Q: What does rev-vdW-DF2 give for SnAl2CdO6 (P-3m1) (+1.5% biaxial strain in the (0001) plane, other dimensions held) (remark: without LO-TO splitting)?
A: The maximum zone-center phonon frequency (no LO-TO splitting) is 824 cm^-1.

Task: estimate the DFT-PBE result for Ni4FeS8 (R-3m) (remark: doubtful).
Answer: magnetization M 0.16 μ_B/atom

Q: What does rev-vdW-DF2 give for WSnS4 (P2/m) (on the lattice of SnWSe4) (remark: doubtful)?
A: The mean density of states in a window of roughly ±0.2 eV centred on EF is 0.206 states/eV per atom.

Q: What does TPSS give for Co2TaTi (Pmm2)?
A: The calculated Eg is 0.00 eV.

Task: estimate the DFT-PBEsol result for GeBi2Sb2Te7 (P3m1) (remark: doubtful: the gap is so narrow that the bands may be inverted).
Answer: electron effective mass 0.12 mₑ

Q: What does DFT-HSE06 give for a sheet of MoCoS2Se2 (remark: doubtful: this k-mesh is coarse for a metal)?
A: The work function Φ is 5.32 eV.

Q: What does PET-OMat-S+D3(BJ) (machine-learned potential) give for ZrCl4 (P2/c)?
A: The volume per atom is 27.6 Å^3/atom.
In the lab, it shows a volume of 27.82 Å³/atom (diffraction).

Task: estimate the DFT-PBE result for MoRuK2O6 (P4/mmm).
Answer: elastic constant C33 338.5 GPa, elastic constant C44 92.14 GPa, Poisson's ratio (Hill) 0.242, longitudinal acoustic velocity (polycrystalline average) 7.850 km s⁻¹, vt (polycrystal) 4.580 km s⁻¹ and Debye temperature from elastic wave velocities 657.8 K

Q: What does EAM (force field) give for CoPd2Ni3 (C2) (-3% uniaxial strain along [001], other dimensions held)?
A: The energy difference ΔE with respect to the unstrained lattice is 8.024 meV/atom and the uniaxial stress (+ tensile, − compressive) is -7.134 GPa.

Task: estimate the PET-OMAD-S (machine-learned potential) result for Ir3Zr2Li3B (R3m) (-1.5% uniaxial strain along [0001]).
Answer: energy difference ΔE with respect to the unstrained lattice 1.845 meV/atom and uniaxial stress (+ tensile, − compressive) -2.886 GPa

Q: What does DFT (LDA) give for RuHfSr2O6 (P4/mmm)?
A: The mean density of states in a window of roughly ±0.2 eV centred on EF is 0.421 states/eV per atom and the largest local magnetic moment (spin contribution) is 0.000 μ_B.

Task: estimate the DFT (LDA) result for TaMnCoAl (F-43m) (remark: doubtful: the gap is so narrow that the bands may be crossed or inverted).
Answer: calculated Eg 0.07 eV